compound; space group; functional; V/N [Å³/atom]; experiment
HfZr4C5; I4/m; DFT (r2SCAN); 13.0; -
La1 O6 Rh1 Te1; P-31c, No. 163; r2SCAN+rVV10; 13.6; -
Al3 Fe1 Sc4; P4/mmm, No. 123; DFT (r2SCAN); 18.6; -
Cs1 La1 Te3 Zn1; Cmcm, No. 63; r2SCAN+rVV10; 38.3; volume 37.97 Å³/atom (153 K, diffraction)
Ge1 Te4 Zr1; Cmc2_1, No. 36; r2SCAN+D4; 30.4; volume 29.04 Å³/atom (150 K, diffraction)
LaPtSi2; Cmcm; DFT (r2SCAN); 19.7; -
C1 Co2 Dy2 Fe15; C2/m, No. 12; DFT (r2SCAN); 13.2; -
I1 La1 Pt1; P2_13, No. 198; DFT (r2SCAN); 32.0; -